Computed values

Calculations on ZrS2 (zirconium disulfide) (Cmc21) with PBEsol yield a theoretical VBM–CBM gap of 0.87 eV. In experiments on ZrS2 (P-3m1), the band gap is 1.82 eV.
With HISS, we obtain for titanium cobalt nickel silicide (TiCoNi2Si2) (P21/m) a theoretical VBM–CBM gap of 0.00 eV.
With HSE06, we obtain for the (11-20) facet of intermetallic HfTiPd4Al2 (P-6m2) (8.4 Å thin film) a theoretical VBM–CBM gap of 0.00 eV.
With HSE06, we obtain for monoclinic lutetium oxide (C2/m) a theoretical VBM–CBM gap of 5.69 eV. Experimentally, Lu2O3 (Ia-3) has a band gap of 5.79 eV (optical spectra).